Q: What does BLYP give for MgZn3O4 (P3m1)?
A: The volume is 13 Å³ per atom.

Task: estimate the EAM (force field) result for WPb2 (P6222) (remark: doubtful: it relaxed to a cell whose proportions differ from the given one's by over 8%).
Answer: volume 26 Å³ per atom

Q: What does PET-OMat-S (machine-learned potential) give for Ba2F2ClI (P4mm) (-1% [110] uniaxial strain)?
A: The volume is 28 Å³ per atom.

Q: What does PET-OMat-S (machine-learned potential) give for 2H-SiC (P63mc)?
A: The volume is 11 Å³ per atom.
Experiment gives SiC (P63mc) a volume of 10.34 Å³/atom (diffraction).